First-principles data

| formula | space group | case | functional | remark | result | experimental value |
|---|---|---|---|---|---|---|
| ordered Ge₁.₅Si₁.₅N₄ | R3, no. 146 | - | LAK | doubtful | reciprocal of the direction-averaged inverse hole effective mass 1.531 m₀ | - |
| ordered Sn₀.₄₅Ge₀.₁₅Si₀.₄ | C2, no. 5 | uniaxial [001] strain of -1% | GGA-PBEsol | - | energy difference ΔE with respect to the unstrained lattice 0.595 meV/atom; uniaxial stress σ (positive in tension) -0.668 GPa | - |
| In5C3As | P63mc | - | GGA-PBEsol | - | N(E) within ~0.4 eV of E_F 0.146 states/eV per atom | - |
| WAg intermetallic | Pm3̄m, no. 221 | at 9 GPa | r²SCAN | without LO-TO splitting | highest Γ-point phonon frequency 173 cm⁻¹ | - |
| Ca₂Ta₂O₇ (calcium tantalum oxide) | Fd3̄m, no. 227 | uniaxial [111] strain of +1.6%, laterally clamped | r²SCAN | - | reciprocal of the direction-averaged inverse hole effective mass 1.751 m₀; energy difference ΔE with respect to the unstrained lattice 2.965 meV/atom; uniaxial stress σ (positive in tension) 4.985 GPa | - |
| Ta2WCo5 | Pmmm | at 12 GPa | WC | - | N(E) within ~0.2 eV of E_F 0.951 states/eV per atom | - |
| Ga₄As₃Bi | Amm2, no. 38 | Pm-ordered | SevenNet-0 (machine-learned potential) | - | volume per atom 26 Å³ per atom | - |
| LiCrS₂ (lithium chromium sulfide) | P3̄m1, no. 164 | - | WC | not the ground state | volume per atom 15 Å³ per atom | volume 15.57 Å³/atom (diffraction) |
| Ti₄C₃As | R3̄m, no. 166 | - | PET-OMAD-S (machine-learned potential) | - | formation enthalpy -0.9 eV atom⁻¹ | - |
| Cs₆OSe₂ | P3̄m1, no. 164 | - | HSE | - | a-axis length 8.083 Å; length of lattice vector c 6.248 Å; density ρ 4.563 g/cm³; mean nearest-neighbour distance 3.033 Å; minimum first-shell distance around Cs 2.845 Å; longest Cs–neighbour distance in the first coordination sphere 2.845 Å | - |
| SrCl₂ (strontium chloride) | Pnnm, no. 58 | fixed CaCl₂ cell | GGA-PBEsol | without LO-TO splitting | highest Γ-point phonon frequency 260 cm⁻¹ | - |
| CsInBiH (cesium indium bismuth hydride) | P3m1, no. 156 | - | r²SCAN | doubtful | computed VBM–CBM gap 0.2 eV | - |
| TiVPtS6 | Cm | -1% biaxial strain in the (010) plane | rev-vdW-DF2 | - | net magnetic moment μ 0.1 μB per atom | - |
| Rb₂Al₂BiAsH₂ | Pm, no. 6 | uniaxial [010] strain of -2.4%, laterally clamped | r²SCAN | - | energy difference ΔE with respect to the unstrained lattice 3.427 meV/atom; uniaxial stress σ (positive in tension) -1.724 GPa | - |
| ScPt₂Hg intermetallic | P4/mmm, no. 123 | - | r²SCAN | - | formation enthalpy -0.7 eV atom⁻¹ | - |
| In₂CuTiS₄ (indium copper titanium sulfide) | Amm2, no. 38 | - | PBEsol+DMFT | - | largest long-lived d-shell local moment in the paramagnetic state 0.404 μ_B; largest equal-time local magnetic moment of any d shell 1.561 μ_B; mass enhancement m*/m 1.270 | - |
| ScAuV₂O₇ (scandium gold vanadium oxide) | C2, no. 5 | - | HSE | - | computed minimum vertical band gap 3.282 eV | - |
| Sn₃MoSe₂Te₆ | P3m1, no. 156 | - | DFT-LDA | - | N(E) within ~0.4 eV of E_F 0.532 states/eV per atom | - |
| IrCo₂PdGa₄ intermetallic | R3̄m, no. 166 | - | HSE | doubtful | volume per atom 14 Å³ per atom | - |
| Zr2TaMn3 | P4/mmm | - | PBEsol+SOC | - | net magnetic moment μ 0.0 μB per atom | - |
| Cu₇Ge (copper germanide) | Fm3̄m, no. 225 | - | r²SCAN | - | a-axis length 7.248 Å; density ρ 9.026 g/cm³; mean nearest-neighbour distance 2.563 Å | - |
| Mn₆NiBi₂ intermetallic | P6̄2m, no. 189 | - | GGA-PBEsol | not the ground state | compression modulus 67 GPa | - |
| MnRh₂In intermetallic | P4/mmm, no. 123 | biaxially strained by +2% in the (001) plane, cell otherwise fixed | AM05 | - | computed VBM–CBM gap 0.0 eV | - |
| FeCu₂Ga intermetallic | Fm3̄m, no. 225 | at 6 GPa | optB86b-vdW+SOC | - | net magnetic moment μ 0.7 μB per atom | - |